DFT results

compound	space group	system	lab value	functional	remark	computed direct band gap [eV]
FePS3	C2/m	-	-	HSE06	not the ground state; doubtful: the step to a band edge, which was taken from another method's bands, may not hold here	2.712
HfO2	Pca21	-	HfO2 (phase not stated): smallest direct gap 5.9 eV	HSE06	-	6.244
Al2AsSb	P3m1	-	-	r2SCANh	-	1.471
tetragonal Mg5ZnO6	P4/mmm	-	-	PBE+U+D3(BJ)	-	3.724
CdI2-type HfSe2	-	-	smallest direct gap 2.02 eV (1T, reflectivity)	optB88-vdW	-	1.490
trigonal SnGe2SiO8	P3	-	-	HSE06@PBE	-	4.860
monoclinic Sc4AlGaN6	C2/m	-	-	r²SCAN	-	1.932
α-quartz SiO2	-	+1.2% biaxial strain in the (0001) plane	unstrained SiO2 (P42/mnm): optical gap 8.75 eV (single crystal, 290 K, optical absorption threshold)	revPBE	-	6.225
β-Si3N4	-	+2.4% uniaxial strain along [1-100], other dimensions held	unstrained Si3N4 (c (cubic), Fd-3m): band gap 4.8 eV	HSE06@PBE	-	6.045
tetragonal ScIn2AlN4	P4mm	+0.8% uniaxial strain along [110]	-	GGA-PBE	-	0.735
orthorhombic Ge3Si5	Pmm2	+2% biaxial strain in the (001) plane	-	revPBE	-	0.321
MgSb2TiS6	R3	-	-	GGA-PBE	-	0.842
minrecordite (CaZnC2O6)	-	-	-	GGA-PBEsol	-	4.933
PbSeO3	-	sheet	-	r2SCAN+SOC	-	4.150
tetragonal HgZnTe2	P-4m2	-	-	GW (G₀W₀@PBE)	-	0.680
trigonal Mg3CdZn2Te6	P3m1	-	-	PBE0@PBE	-	2.651
monoclinic Ga2Al2PAs3	Cm	-2% uniaxial strain along [100]	-	r²SCAN	-	1.326
MoS2	-	sheet, +1.2% biaxial strain in its plane	-	LDA	-	1.668
Sr2BiTaO6	Pmm2	at 6 GPa	-	HSE06	-	3.235
Cd2ZnTe3	Cmc21	-	-	GGA-PBEsol	-	0.784
trigonal Se	P3121	+2% biaxial strain in the (0001) plane	unstrained Se (P3221): smallest direct gap 1.95 eV (at an unstated temperature)	rVV10	-	0.825
α-quartz-type BPO4	-	+3% biaxial strain in the (0001) plane, other dimensions held	-	HSE06@PBE	-	9.118
YAgOS	I-4m2	-	-	HSE03	-	2.071
tetragonal KNiPS4	P42/mnm	-	-	TPSS	-	1.035
orthorhombic CsLiO	Cmcm	-	-	GGA-PBEsol	-	1.614
MgInGaSnN4	Pm	-	-	GW (G₀W₀@PBE)	-	1.177
SrH2	Fm-3m	-	-	HSEsol	-	3.812
trigonal InGaAlP3	P3m1	-	-	HSE06	-	1.912
Mo2SSe2Te	P3m1	+4.5% shear strain between [11-20] and [0001]	-	GW (G₀W₀@PBE)	doubtful	1.359
hexagonal InGa2N3	P63mc	+3% uniaxial strain along [11-20]	-	HSE06@PBE	-	1.542
orthorhombic Ba3Ti2SnO9	Cmmm	-0.75% biaxial strain in the (010) plane	-	GGA-PBE	-	2.473
tetragonal BaCaTi2O6	P4mm	+1% biaxial strain in the (001) plane	-	GGA-PBE	-	2.069